Calculated properties

We ran r2SCAN+rVV10 on orthorhombic BaCdS$_2$ (Pnma) and found that its net magnetic moment μ is 0.00 μB/atom.
We ran PBE on tetragonal Mo$_5$Si$_2$P (I4/mcm) (no spin) and found that its ρ$_{calc}$ is 8.26 g/cm^3, its cohesion energy is 5.88 eV per atom and its density of states at the Fermi level is 0.88 per eV per atom.
When tetragonal Ta$_3$Ni$_4$Bi$_2$ (I4/mmm) is calculated with r2SCAN, the net magnetic moment μ is 0.00 μB/atom.
When monoclinic zirconium molybdate (C2/c) is calculated with r2SCANh, the computed minimum vertical gap between the valence and conduction bands is 4.28 eV, the ρ$_{calc}$ is 4.78 g/cm^3 and the ΔE vs. competing phases is -12 meV per atom. When it is measured, the density is 4.771 g/cm³ (monoclinic, powder, X-ray density, X-ray diffraction).
When rhombohedral Na$_4$HgP$_2$ (R$\bar{3}$m) is calculated with r2SCAN+rVV10, the ρ$_{calc}$ is 3.27 g/cm^3, the ΔE vs. competing phases is -9 meV per atom and the cohesion energy is 2.22 eV per atom.
When Na2In2GeS6 (I-42d) is calculated with r2SCAN+rVV10, the net magnetic moment μ is 0.00 μB/atom.
We ran an optimally tuned hybrid (PBE-based) on triclinic Li$_5$HF$_6$ (P1) and found that its computed lowest direct band gap minus fundamental band gap from the optimally tuned hybrid is 0.11 eV, its optimally tuned short-range exact-exchange fraction is 48.2 % and its spread of the Wannier function used for tuning is 0.59 Å².
When Na3WO4Cl (P4/nmm) is calculated with PBE, the mean atomic volume is 17.4 A^3/atom. In experiments on it, the volume is 16.83 Å³/atom (293 K, diffraction).
We ran r2SCAN+rVV10 on tetragonal HgP$_2$N$_4$ (I$\bar{4}$) and found that its formation enthalpy is -0.28 eV per atom.
We ran r2SCAN on FeCoPt (P-3m1) and found that its mean atomic volume is 13.1 A^3/atom.
When rhombohedral TlOBr (R$\bar{3}$m) is calculated with r2SCAN+rVV10, the mean atomic volume is 20.4 A^3/atom.
We ran r2SCAN+rVV10 on trigonal Cr$_3$TeBr$_6$Cl (P3m1) (remark: the magnetic order is undecided) and found that its site magnetic moment (max.) is 2.96 μ_B, its J$_s$ is 0.37 T and its energy of the lowest non-ferromagnetic order relative to the ferromagnetic state is 0.1 meV per magnetic atom.
When orthorhombic RbNi(SeH)Se (Pnma) is calculated with HSE06, the computed electronic band gap is 2.08 eV.
When tetragonal KTcP (P4/nmm) is calculated with r2SCAN+rVV10, the ρ$_{calc}$ is 3.46 g/cm^3, the cohesion energy is 4.17 eV per atom and the density of states at the Fermi level is 0.672 per eV per atom.
When tetragonal Lu$_2$ZrO$_4$(SeO$_4$) (I$\bar{4}$2m) is calculated with r2SCAN, the ρ$_{calc}$ is 7.61 g/cm^3, the ΔE vs. competing phases is 54 meV per atom and the cohesion energy is 6.06 eV per atom.
When tetragonal ScMn$_3$FeIr$_5$ (I4$_1$md) is calculated with PBE, the net magnetic moment μ is 0.00 μB/atom.